## monoclinic Y3LuCo4 [Cm, #8], at 5 gigapascals
r2SCAN meta-GGA results
longest distance from Co to its first shell of neighbours: 2.202 Å
change in volume: -5.660 %

## monoclinic PdZn [C2/m, #12]
PET-MAD-S 1.6 (machine-learned potential) results
remark: without LO-TO splitting
top optical phonon: 222 cm⁻¹

## trigonal Ga4Te3Se [P3m1, #156], sheared by +2.25% between the [0001] and [11-20] axes
GLLB-SC results
calculated band gap: 0.99 eV

## monoclinic Rb2YBiTe4 [P2/m, #10]
r2SCAN meta-GGA results
energy of formation: -1.20 eV per atom

## zinc-blende CdTe [F-43m]
GGA-PBEsol results
mean electron mass: 0.05 electron masses
measured: electron mass 0.11 m_e (zincblende, 300 K)

## rhombohedral Ba2CoSn [R3m, #160]
r2SCAN+rVV10 results
density of states within about 0.2 eV of the Fermi level: 0.353 states/eV per atom
mean Fermi velocity: 2.511 10⁵ m/s
spin polarisation near the Fermi level: 14.99 %
largest spin moment on one atom: 1.886 μB

## Ru2B3 [P63/mmc]
r2SCAN meta-GGA results
lattice constant a: 2.909 Å
lattice constant c: 12.76 Å
density: 8.328 g/cm³
mean distance to the nearest neighbour: 2.051 Å
measured: a = 2.905, c = 12.812 Å (diffraction), density 8.32 g/cm³ (hexagonal, theoretical density from lattice)

## rhombohedral CdGaSbTe [R3m, #160], under biaxial strain of +2.25% in the (0001) plane
GGA-PBEsol results
lowest optical phonon at the zone centre (negative if imaginary): 33.24 cm⁻¹